Computed values

formula	symmetry	case	functional	remark	result	measured
trigonal Ga₂BP₃	P3m1, trigonal	neutral point defect Va_Ga (site 4 of 4), simulation box of 48 atoms	DFT (r2SCAN)	doubtful: the moment doesn't fit the electron count, so bands are partly filled on this k-mesh	calculated largest Eg near the Fermi energy 0.341 eV; calculated HOMO-LUMO energy gap ΔEHL 0.000 eV	-
B4 MgSe	-	point defect Sb_Se, 1 in every 24 substituted	DSH	doubtful	calculated largest Eg near the Fermi energy 1.992 eV	undoped MgSe (zinc blende, F-43m): band gap 4.05 eV (300 K)
InGaN2	Cc	-	hybrid DFT (HSE06)	-	calculated largest Eg near the Fermi energy 1.637 eV; calculated HOMO-LUMO energy gap ΔEHL 1.637 eV	In0.5Ga0.5N (alloy, wurtzite, P63mc): band gap 1.75 eV (film, 295 K, optical absorption)
Ba2RuH6	Fm-3m	neutral Ru vacancy, 36-atom cell	BLYP	-	calculated largest Eg near the Fermi energy 1.913 eV; calculated HOMO-LUMO energy gap ΔEHL 0.000 eV	-
WMo3Se3Te5	P1	-	N12-SX	-	calculated largest Eg near the Fermi energy 1.159 eV; calculated HOMO-LUMO energy gap ΔEHL 1.159 eV	-
SnSi2N4	Pm	-	hybrid DFT (HSE06)	-	calculated largest Eg near the Fermi energy 3.615 eV; calculated HOMO-LUMO energy gap ΔEHL 3.615 eV	-
monoclinic Pb₅SnS₅Se	Pm, monoclinic	-	LC-ωPBE	-	calculated largest Eg near the Fermi energy 4.230 eV; calculated HOMO-LUMO energy gap ΔEHL 4.230 eV	-
orthorhombic LiBC₂O₄F₂	Cmcm, orthorhombic	point defect N_O (site 1 of 2), 1 in every 16 substituted	DD-PBE0	-	calculated largest Eg near the Fermi energy 7.535 eV; calculated HOMO-LUMO energy gap ΔEHL 7.535 eV; net magnetic moment of the simulation cell (spin only) 1 Bohr magnetons; max. atomic spin moment ms 0.683 Bohr magnetons	-